Simulation summary

[DFT (PBE)] Al3Ni2Ti (space group P-3m1, #164): cell length a = 2.786 Å, cell parameter along the c axis = 12.51 Å, density ρ = 4.863 g/cm3, average nearest-neighbor distance = 2.558 Å
[DFT (r2SCAN)] Al7Pt3MoW (space group P312, #149), -4.5% biaxial strain in the (11-20) plane: cell length a = 4.845 Å, cell parameter along the c axis = 8.108 Å, density ρ = 10.15 g/cm3, average nearest-neighbor distance = 2.592 Å, shortest Al–neighbor distance in the first coordination shell = 2.579 Å, distance from aluminum to the furthest atom in its first coordination sphere = 3.035 Å
[DFT (r2SCAN)] AlB3N4 (space group P-4m2, #115): cell length a = 2.671 Å, cell parameter along the c axis = 7.766 Å, density ρ = 3.461 g/cm3, average nearest-neighbor distance = 1.626 Å, shortest Al–neighbor distance in the first coordination shell = 1.813 Å, distance from aluminum to the furthest atom in its first coordination sphere = 1.813 Å
[DFT (PBE)] PtCu (space group P4/mmm, #123), at 1.5 GPa: cell length a = 2.765 Å, cell parameter along the c axis = 3.618 Å, density ρ = 15.53 g/cm3, average nearest-neighbor distance = 2.663 Å, shortest Pt–neighbor distance in the first coordination shell = 2.663 Å, distance from platinum to the furthest atom in its first coordination sphere = 2.765 Å [expt.: PtCu (hongshiite, R-3m) at ambient pressure: density 15.75 g/cm³]
[DFT (PBEsol)] SnGeTe2 (space group R-3m): cell length a = 4.306 Å, cell parameter along the c axis = 21.19 Å, density ρ = 6.538 g/cm3, average nearest-neighbor distance = 3.013 Å, shortest Sn–neighbor distance in the first coordination shell = 3.128 Å, distance from tin to the furthest atom in its first coordination sphere = 3.128 Å
[PBE+D3(BJ)] V2Mo2S7Te (space group P3m1, #156), +2% biaxial strain in the (0001) plane: cell length a = 3.253 Å, cell parameter along the c axis = 23.66 Å, density ρ = 4.946 g/cm3, average nearest-neighbor distance = 2.415 Å, shortest Mo–neighbor distance in the first coordination shell = 2.389 Å, distance from molybdenum to the furthest atom in its first coordination sphere = 2.423 Å
[DFT (r2SCAN)] Ga5InAs5Sb (space group P3m1, #156), -2.4% biaxial strain in the (0001) plane: cell length a = 4.004 Å, cell parameter along the c axis = 20.57 Å, density ρ = 5.582 g/cm3, average nearest-neighbor distance = 2.467 Å, shortest In–neighbor distance in the first coordination shell = 2.550 Å, distance from indium to the furthest atom in its first coordination sphere = 2.638 Å
[DFT (PBEsol)] ordered Ga0.5Al1.5O3 (space group R-3, #148), +2% biaxial strain in the (0001) plane: cell length a = 4.945 Å, cell parameter along the c axis = 13.77 Å, density ρ = 4.215 g/cm3, average nearest-neighbor distance = 1.888 Å, shortest Al–neighbor distance in the first coordination shell = 1.865 Å, distance from aluminum to the furthest atom in its first coordination sphere = 2.027 Å
[DFT (r2SCAN)] YInN2 (space group P21/m): cell length a = 6.707 Å, b-axis length = 4.827 Å, cell parameter along the c axis = 7.555 Å, density ρ = 7.012 g/cm3, average nearest-neighbor distance = 2.337 Å, lattice parameter β (conventional cell) = 116.2 degrees
[DFT (PBEsol)] ordered InP0.75As0.25 (space group Cm, #8): cell length a = 13.91 Å, b-axis length = 4.196 Å, cell parameter along the c axis = 7.261 Å, density ρ = 4.992 g/cm3, average nearest-neighbor distance = 2.554 Å, lattice parameter β (conventional cell) = 100.1 degrees
[DFT (PBEsol)] Ti3NbCo12 (space group Cmmm), at 5 GPa: cell length a = 7.025 Å, b-axis length = 9.946 Å, cell parameter along the c axis = 4.971 Å, density ρ = 9.023 g/cm3, average nearest-neighbor distance = 2.467 Å, shortest Co–neighbor distance in the first coordination shell = 2.464 Å
[DFT (PBE)] GaInO3 (space group R32, #155): cell length a = 5.345 Å, cell parameter along the c axis = 14.12 Å, density ρ = 6.631 g/cm3, average nearest-neighbor distance = 2.057 Å
[DFT (r2SCAN)] RuMoV2 (space group Fm-3m, #225), at 1.5 GPa: cell length a = 6.034 Å, density ρ = 9.037 g/cm3, average nearest-neighbor distance = 2.613 Å, shortest Ru–neighbor distance in the first coordination shell = 2.613 Å, distance from ruthenium to the furthest atom in its first coordination sphere = 2.613 Å, relative volume variation = -0.576 %
[DFT (PBE)] Ge2N2O (space group Cmc2_1, #36), +0.5% biaxial strain in the (001) plane: cell length a = 9.507 Å, b-axis length = 5.879 Å, cell parameter along the c axis = 5.190 Å, density ρ = 4.334 g/cm3, average nearest-neighbor distance = 1.818 Å, shortest O–neighbor distance in the first coordination shell = 1.794 Å [expt.: Ge2N2O (Cmc21): a = 9.312, b = 5.755, c = 5.105 Å (diffraction, on the paper's own axes)]
[DFT (PBE)] Co5B2Si (space group I4/mcm): cell length a = 5.497 Å, cell parameter along the c axis = 9.927 Å
[DFT (PBE)] MoBi2N2O2 (space group P-6m2, #187), at 2.5 GPa: cell length a = 3.401 Å, cell parameter along the c axis = 10.36 Å, density ρ = 9.177 g/cm3, average nearest-neighbor distance = 2.202 Å, average Bi-site bond length (6 nearest neighbors) = 2.547 Å
[DFT (PBEsol)] RbCrO2 (space group R-3m, #166), at 10 GPa: cell length a = 3.006 Å, cell parameter along the c axis = 20.19 Å, density ρ = 5.345 g/cm3, average nearest-neighbor distance = 2.087 Å, average Rb-site bond length (2 nearest neighbors) = 2.415 Å
[rVV10] ordered W0.75Mo0.25Se2 (space group Imm2, #44), -1.5% uniaxial strain along [001]: cell length a = 3.364 Å, b-axis length = 26.41 Å, cell parameter along the c axis = 5.721 Å, density ρ = 8.358 g/cm3, average nearest-neighbor distance = 2.560 Å, shortest W–neighbor distance in the first coordination shell = 2.556 Å
[DFT (PBE)] ordered PbS0.5Se0.5 (space group R-3m, #166), +4.5% uniaxial strain along [0001]: cell length a = 4.254 Å, cell parameter along the c axis = 22.10 Å, density ρ = 7.558 g/cm3, average nearest-neighbor distance = 3.050 Å, shortest Pb–neighbor distance in the first coordination shell = 3.030 Å, distance from lead to the furthest atom in its first coordination sphere = 3.110 Å
[DFT (r2SCAN)] TeSe3 (space group P4/mmm), -0.8% uniaxial strain along [001]: cell length a = 5.793 Å, cell parameter along the c axis = 2.947 Å, density ρ = 6.119 g/cm3, average nearest-neighbor distance = 2.897 Å, shortest Se–neighbor distance in the first coordination shell = 2.897 Å, distance from selenium to the furthest atom in its first coordination sphere = 2.947 Å
[DFT (PBEsol)] Sn2HfPb3O9 (space group Cmmm, #65), at 6 GPa: cell length a = 5.708 Å, b-axis length = 17.14 Å, cell parameter along the c axis = 4.056 Å, density ρ = 9.889 g/cm3, average nearest-neighbor distance = 2.160 Å, average Sn-site bond length (6 nearest neighbors) = 2.017 Å
[DFT (r2SCAN)] TiZrHf2O8 (space group I-42m, #121), +2% uniaxial strain along [110]: cell length a = 5.009 Å, cell parameter along the c axis = 10.42 Å, density ρ = 7.936 g/cm3, average nearest-neighbor distance = 1.970 Å, shortest Ti–neighbor distance in the first coordination shell = 1.843 Å, distance from titanium to the furthest atom in its first coordination sphere = 1.882 Å
[DFT (PBEsol)] NaReO4 (space group I41/a), +1.2% biaxial strain in the (001) plane: cell length a = 5.448 Å, cell parameter along the c axis = 11.43 Å, density ρ = 5.349 g/cm3, average nearest-neighbor distance = 1.874 Å, shortest O–neighbor distance in the first coordination shell = 1.752 Å, distance from oxygen to the furthest atom in its first coordination sphere = 1.752 Å [expt.: unstrained NaReO4 (I41/a): density 5.39 g/cm³; unstrained NaReO4 (tetragonal, I41/a): a = 5.373, c = 11.763 Å]
[DFT (PBEsol)] Cs3Bi (cesium bismuthide) (space group Fm-3m, #225): cell length a = 9.193 Å, density ρ = 5.196 g/cm3, average nearest-neighbor distance = 3.981 Å [expt.: a = 9.31 Å (powder, X-ray diffraction), density 4.92 g/cm³ (β)]
[PBE+U] NaFeZn3F9 (space group P-6c2): cell length a = 6.211 Å, cell parameter along the c axis = 12.29 Å
[DFT (PBEsol)] NaMnAs (space group P4/nmm), +2.4% biaxial strain in the (110) plane: cell length a = 4.057 Å, cell parameter along the c axis = 7.194 Å, density ρ = 4.289 g/cm3, average nearest-neighbor distance = 2.668 Å, shortest Na–neighbor distance in the first coordination shell = 3.017 Å, distance from sodium to the furthest atom in its first coordination sphere = 3.621 Å [expt.: unstrained NaMnAs (Cu2Sb type, P4/nmm): density 4.09 g/cm³ (measured density); unstrained NaMnAs (P4/nmm): a = 4.213, c = 7.096 Å (high-resolution X-ray diffraction)]
[DFT (PBEsol)] SnSi2O6 (space group C2, #5), -0.75% biaxial strain in the (001) plane: cell length a = 9.113 Å, b-axis length = 4.829 Å, cell parameter along the c axis = 5.701 Å, density ρ = 3.586 g/cm3, average nearest-neighbor distance = 1.669 Å, shortest O–neighbor distance in the first coordination shell = 1.631 Å
[DFT (PBEsol)] AlInScN3 (space group I4mm, #107), +1% biaxial strain in the (001) plane: cell length a = 3.181 Å, cell parameter along the c axis = 13.03 Å, density ρ = 5.761 g/cm3, average nearest-neighbor distance = 2.064 Å, shortest N–neighbor distance in the first coordination shell = 2.016 Å, distance from nitrogen to the furthest atom in its first coordination sphere = 2.399 Å
[PBE+D3(BJ)] Al2SeS (space group R3m), R3m order with 33% unlike pairs: cell length a = 3.637 Å, cell parameter along the c axis = 47.96 Å, density ρ = 2.993 g/cm3, average nearest-neighbor distance = 2.382 Å
[DFT (PBEsol)] SnPdCuAg (space group Pm, #6): cell length a = 4.999 Å, b-axis length = 4.486 Å, cell parameter along the c axis = 5.670 Å, density ρ = 10.36 g/cm3, average nearest-neighbor distance = 2.728 Å, lattice parameter β (conventional cell) = 90.26 degrees
[DFT (PBE)] TaBiSe4, 2D sheet, +1% uniaxial strain in its plane, at right angles to a shortest lattice vector: cell length a = 3.627 Å, b-axis length = 6.939 Å, average nearest-neighbor distance = 2.640 Å, thickness t measured between outermost atomic centres = 3.458 Å, shortest Ta–neighbor distance in the first coordination shell = 2.507 Å, distance from tantalum to the furthest atom in its first coordination sphere = 2.676 Å
[DFT (PBEsol)] PdPtRb4C4 (space group P-3m1, #164): cell length a = 5.339 Å, cell parameter along the c axis = 10.43 Å, density ρ = 4.457 g/cm3, average nearest-neighbor distance = 2.155 Å, shortest Pt–neighbor distance in the first coordination shell = 1.964 Å, distance from platinum to the furthest atom in its first coordination sphere = 1.964 Å